Crystal	Symmetry	System	Method	Volume [A^3/atom]	lab value
Cu$_2$GeS$_2$Se	Imm2, no. 44	ε$_{biax}$ = -0.5% in the (001) plane	r²SCAN	19.3	-
4H-stannic sulfide	-	pressure: 3 GPa	r²SCAN+D3(BJ)	21.3	-
TiSnPtSe$_6$	P312, no. 149	-	r²SCAN+rVV10+SOC	24.2	-
SnSi$_7$	Cm, no. 8	ε$_{biax}$ = -1.6% in the (001) plane	GGA-PBEsol	21.1	-
cubic indium mononitride	-	-	SCAN0	15.2	InN (P63mc): volume 15.39 Å³/atom (diffraction)
strontium zincate	R$\bar{3}$m, no. 166	-	GGA-PBEsol	18.4	SrZnO2 (Pnma): volume 13.90 Å³/atom (diffraction)
Hf$_4$Au$_4$InGa$_3$	P$\bar{4}$3m, no. 215	pressure: 1 GPa	HSE	20.5	-
SrLaIr	P3m1, no. 156	-	TPSS	35.7	-
SrScSb	P4/nmm, no. 129	-	GAM	31.4	-
Ag$_3$PdNi	P2/m, no. 10	-	GGA-PBEsol	14.9	-
LiHfPdGa	F$\bar{4}$3m, no. 216	-	PET-OMAD-S+D3(BJ) (machine-learned potential)	14.6	-
TiCo$_4$Ge$_3$	I4/mmm, no. 139	-	SOGGA	11.8	-
Ti$_2$W	I4/mmm, no. 139	ε$_{biax}$ = -3% in the (001) plane	HISS	16.4	-
AsBr₃Ca₃	Pm-3m	-	r²SCAN	29.7	-
thallium(III) oxychloride	Pmmn, no. 59	-	LDA	20.0	-
Zn$_2$CdO$_3$	Cmc2$_1$, no. 36	-	r²SCAN+rVV10	13.0	-